DFT results

B6P5As in Cm / optB88-vdW / formation energy -0.4 eV per atom
In5AlP6 in Cm / SevenNet-0 (machine-learned potential) / formation energy -0.3 eV per atom
Cs2Ge2Cl3Br3 in Cm / SevenNet-0 (machine-learned potential) / formation energy -1.3 eV per atom
BiClTe in P6<sub>3</sub>mc, hexagonal / PW91 (remark: doubtful: it includes the strain energy of another functional's geometry) / formation energy -0.6 eV per atom; vs expt.: formation enthalpy -165.2 kJ/mol (298 K, from decomposition vapour pressure data)